First-principles data

Measurements on unstrained ZnO (hexagonal, P63mc) find an electron mass of 0.27 m_e (300 K). With GLLB-SC, we obtain for wurtzite ZnO [P63mc] (-0.8% biaxial strain in the (0001) plane) an effective mass of electrons of 0.23 m0.
With GGA-PBEsol, we obtain for zinc-blende SiGe (-1% (001) biaxial strain) a ρ of 3.989 g/cc, an average nearest-neighbor distance of 2.388 Å, a shortest center-to-vertex distance in the Ge coordination polyhedron of 2.388 Å, a largest Ge–ligand distance in the first coordination shell of 2.388 Å and a strain component in the direction normal to (001) of 0.756 %.
With GGA-PBEsol, we obtain for Ti4Al2CN [P-3m1, trigonal] a density of states within about 0.2 eV of the Fermi energy of 0.444 states/eV per atom.
Measurements on ScNiSb (F-43m) find a thermal conductivity of 8.1 W/(m K) (295 K, measured total). Calculations on half-Heusler ScNiSb with PET-OMAD-S (machine-learned potential) yield a κ_l,avg (300 K) of 13.10 W/mK and a direction-averaged lattice contribution to the thermal conductivity at 300 K with every element isotopically pure of 13.45 W/mK.
With MACE-MPA-0 (machine-learned potential), we obtain for zinc-blende indium(III) phosphide [F-43m, cubic] (-0.75% (111) biaxial strain) an E_strained − E_unstrained of 1.261 meV atom⁻¹ and a mean in-plane stress σ_∥ (positive = tensile) of -1.016 GPa.
Calculations on Zr4CN3 [Pm-3m, cubic] (with the lattice vectors of Ti4CN3) with revPBE yield a density of states within about 0.2 eV of the Fermi energy of 0.243 states/eV per atom.
Calculations on MgAg2Al [Fm-3m, cubic] with PET-OMAD-S (machine-learned potential) yield a bulk modulus B of 85 GPa.
When unstrained CdTe (F-43m) is measured, a = 6.477 Å. When unstrained CdTe (cubic, F-43m) is measured, the density is 5.86 g/cm³. Calculations on zinc-blende cadmium telluride (+1.5% (111) biaxial strain) with GGA-PBEsol yield a unit cell dimension a of 6.509 Å, a ρ of 5.784 g/cc, an average nearest-neighbor distance of 2.807 Å, a shortest center-to-vertex distance in the Te coordination polyhedron of 2.807 Å, a largest Te–ligand distance in the first coordination shell of 2.822 Å and a strain component in the direction normal to (111) of -1.216 %.